First-principles data

[SOGGA] MoWO4 [P4/mmm] (remark: doubtful: a missing or small moment may come from starting with too little spin, or none): total magnetic moment per atom = 0.34 μ_B/atom
[r2SCAN] rutile vanadium dioxide [P42/mnm], [110] axis strained uniaxially by -1%: total magnetic moment per atom = 0.33 μ_B/atom
[SCAN+rVV10] SrRu3Ga2 intermetallic [P6/mmm]: total magnetic moment per atom = 0.46 μ_B/atom
[HISS] RuCo2Ni2 intermetallic [R-3m], (0001)-plane biaxial strain: -0.8%: total magnetic moment per atom = 1.44 μ_B/atom
[PBEsol] Co2GaGe (cobalt gallium germanide) [Fm-3m], (001)-plane biaxial strain: +4.5%: total magnetic moment per atom = 0.28 μ_B/atom
[r2SCAN+rVV10] Ni7Ge (nickel germanide) [Fm-3m], (001)-plane biaxial strain: +2.4%: total magnetic moment per atom = 0.47 μ_B/atom
[PBEsol] Mn2FeAl3 intermetallic [P4/mmm], applied [001]–[110] shear of +2.25%: total magnetic moment per atom = 0.69 μ_B/atom
[HSEsol] Y2Co2Cu [Immm]: total magnetic moment per atom = 0.38 μ_B/atom
[LDA (VWN)] Mn2FeAl intermetallic [P4/mmm], in the unit cell of Mn2FeGa: total magnetic moment per atom = 1.31 μ_B/atom
[HSE06] Ti3VW2Rh3Ga3 [Imm2] (remark: not the ground state): total magnetic moment per atom = 0.56 μ_B/atom
[r2SCAN] Mn6AlGaN2 [Fm-3m]: total magnetic moment per atom = 1.90 μ_B/atom
[r2SCAN+rVV10] Fe5Rh [C2/m]: total magnetic moment per atom = 2.46 μ_B/atom
[HISS] PtNi intermetallic [R-3m]: total magnetic moment per atom = 0.66 μ_B/atom; vs experiment: PtNi (disordered, Fm-3m): saturation moment per atom 0.25 μB (disordered, vibrating sample magnetometer)
[AM05+SOC] 1T-chromium diselenide: total magnetic moment per atom = 0.74 μ_B/atom
[MVS] GdPdSb (gadolinium palladium antimonide) [F-43m]: total magnetic moment per atom = 2.33 μ_B/atom
[r2SCAN+D3(BJ)-ATM] Mg2Sc2MoWO8 [C2/m], pressure: 10 GPa (remark: not the ground state): total magnetic moment per atom = 0.00 μ_B/atom
[r2SCAN] ReFeB2 [Amm2]: total magnetic moment per atom = 0.56 μ_B/atom
[r2SCAN] CoCu2Pd2 intermetallic [P3m1], pressure: 16 GPa: total magnetic moment per atom = 0.47 μ_B/atom
[MS-PBEl] MnGaGe (manganese gallium germanide) [P4/nmm], (100)-plane biaxial strain: -3.6%: total magnetic moment per atom = 0.62 μ_B/atom; vs experiment: unstrained MnGaGe (P4/nmm): saturation moment per atom 0.5533 μB (4.2 K, saturation magnetization)
[r2SCAN] MnPtCu2 intermetallic [I4/mmm], [110] axis strained uniaxially by +3%: total magnetic moment per atom = 1.09 μ_B/atom
[r2SCAN] OsNO2F6 [Cmmm], pressure: 6 GPa: total magnetic moment per atom = 0.30 μ_B/atom
[HSE06] SnMoGe2 (tin molybdenum germanide) [Pmc21], in the unit cell of SnPbGe2: total magnetic moment per atom = 0.50 μ_B/atom
[PBEsol] Gd2MnFe2 intermetallic [Immm]: total magnetic moment per atom = 2.60 μ_B/atom
[N12] CaRhF6 (calcium rhodium fluoride) [R-3]: total magnetic moment per atom = 0.12 μ_B/atom
[PBEsol] TiCrSn2O8 (titanium chromium tin oxide) [Immm]: total magnetic moment per atom = 0.17 μ_B/atom
[r2SCAN+rVV10] CoPd2Al3 intermetallic [P4/mmm]: total magnetic moment per atom = 0.11 μ_B/atom
[HSE06] CoPtAl2 intermetallic [P21]: total magnetic moment per atom = 0.29 μ_B/atom
[HSE06] EuPtAgGe2 (europium platinum silver germanide) [I-4m2] (remark: not the ground state): total magnetic moment per atom = 1.43 μ_B/atom
[r2SCAN] BaFe2Sb2 (barium iron antimonide) [I4/mmm] (remark: not the ground state; doubtful: it relaxed to a cell whose proportions differ from the given one's by over 8%): total magnetic moment per atom = 1.23 μ_B/atom
[PBEsol+U] K2VMnF6 (potassium vanadium manganese fluoride) [Fm-3m]: total magnetic moment per atom = 0.20 μ_B/atom
[HSE06] NbCo2Ga [I4/mmm]: total magnetic moment per atom = 0.55 μ_B/atom; vs experiment: NbCo2Ga (L2_1, Fm-3m): saturation moment per atom 0.347 μB
[PBEsol] manganese(II) oxide (MnO) [R3m]: total magnetic moment per atom = 0.00 μ_B/atom